Calculated properties

V2InC [P63/mmc]
functional: vdW-DF
density of states within about 0.2 eV of the Fermi level: 0.653 states/eV per atom

cubic F6K2Ni [Fm-3m, no. 225], lattice fixed to that of Rb2NiF6
functional: HSE06
computed band gap: 4.19 eV

monoclinic AlGa4InN6 [Cm, no. 8]
functional: SevenNet-l3i5 (machine-learned potential)
remark: without LO-TO splitting
highest zone-center phonon frequency: 658 cm-1

InGaAlP3 [C2221]
functional: GFN1-xTB (tight binding)
bulk modulus: 72 GPa

BiNb2PS4 [P-3m1]
functional: PET-OMAD-S (machine-learned potential)
lowest optical phonon at the zone centre (negative if imaginary): 27.04 cm⁻¹

trigonal NbSTe [P-3m1, no. 164], ordering with P3m1 symmetry, 25% of pairs unlike
functional: rev-vdW-DF2
density of states within about 0.4 eV of the Fermi level: 0.675 states/eV per atom

scheelite O4SrW [I41/a, no. 88]
functional: optB88-vdW
remark: doubtful
hole mass (harmonic mean over directions): 2.446 m_e

orthorhombic C4Ta2WZr [Cmmm, no. 65], biaxial ε_∥ = +2%, (010) plane
functional: PET-OMat-S (machine-learned potential)
volume: 11.8 Å³/atom

trigonal SSe7W4 [P3m1, no. 156], biaxial ε_∥ = +1.6%, (0001) plane
functional: GFN1-xTB (tight binding)
mean electron effective mass: 0.63 m_e

InSbSe2Te, two-dimensional crystal
functional: PBE0@PBE
remark: doubtful
ionization energy: 6.13 eV

Ge4S5Se3 [P3m1]
functional: LDA
density of states within about 0.4 eV of the Fermi level: 0.193 states/eV per atom

BaSrRu2O6 [Amm2], -1.5% biaxial strain in the (100) plane
functional: PBE
volume: 12.7 Å³/atom

hexagonal Mg2Ni, biaxial ε_∥ = -0.75%, (10-10) plane
functional: MACE-MPA-0 (machine-learned potential)
energy relative to the unstrained cell: 0.739 meV/atom
mean in-plane stress, positive in tension: -0.921 GPa

trigonal Cd5S2Se4Zn [P3m1, no. 156]
functional: r2SCAN+D3(BJ)
mean electron effective mass: 0.12 m_e

wurtzite ZnO [P63mc], +3% biaxial strain in the (0001) plane
functional: BLYP
volume: 13.2 Å³/atom
experiment: unstrained ZnO (P63mc): volume 11.80 Å³/atom (diffraction)

cubic GeNi [Pm-3m, no. 221]
functional: LDA
bulk modulus: 167 GPa

trigonal CdS2Zn [P3m1, no. 156], biaxial ε_∥ = -3%, (0001) plane
functional: LDA
computed band gap: 1.08 eV

monoclinic Al2Ba3HfO8 [Cm, no. 8]
functional: HSE06
computed smallest direct gap: 4.632 eV

InSScTe2, two-dimensional crystal, ε_biax = -2% in plane
functional: LAK
remark: doubtful
electron affinity: 4.54 eV

Mg3Zn2O5 [R-3m], at 4 GPa
functional: LDA
computed smallest direct gap: 2.520 eV

cubic Cs2F6Si [Fm-3m, no. 225]
functional: LDA (VWN)
computed smallest direct gap: 6.999 eV

trigonal Al2BGaN4 [P3m1, no. 156]
functional: PBEsol
bulk modulus: 218 GPa

hexagonal MoTe4W [P-6m2, no. 187], biaxial ε_∥ = +0.5%, (0001) plane
functional: GW (G0W0 from PBE)
computed smallest direct gap: 1.247 eV

KAl2TaO6 [P4mm]
functional: MACE-MPA-0 (machine-learned potential)
formation energy: -2.50 eV/atom

tetragonal Al2CoNi [P4/mmm, no. 123]
functional: PBEsol
density of states within about 0.2 eV of the Fermi level: 0.496 states/eV per atom
mean Fermi velocity: 4.574 10⁵ m/s
spin polarisation near the Fermi level: 14.97 %
largest spin moment on one atom: 0.495 μB

tetragonal O6Sr2TiZr [P4/mbm, no. 127]
functional: PW91
remark: doubtful
hole mass (harmonic mean over directions): 1.732 m_e

cubic AgCd [Pm-3m, no. 221]
functional: r2SCAN+rVV10
remark: doubtful
mean Fermi velocity: 15.14 10⁵ m/s

hexagonal Na2Nb3S6Te [P-62m, no. 189]
functional: PET-OMAD-S (machine-learned potential)
volume: 20.4 Å³/atom

Hf5NbN6 [C2/m]
functional: PBEsol
volume: 11.2 Å³/atom

cubic Ge4SnV3 [P-43m, no. 215]
functional: PBE+rVV10L
volume: 24.5 Å³/atom

orthorhombic CdMg4O5 [Immm, no. 71]
functional: PBEsol
transverse speed of sound in a polycrystal: 4.533 km/s
elastic Debye temperature: 690.4 K

NiGaAl2 [P42/mnm]
functional: PBE
formation energy: -0.29 eV/atom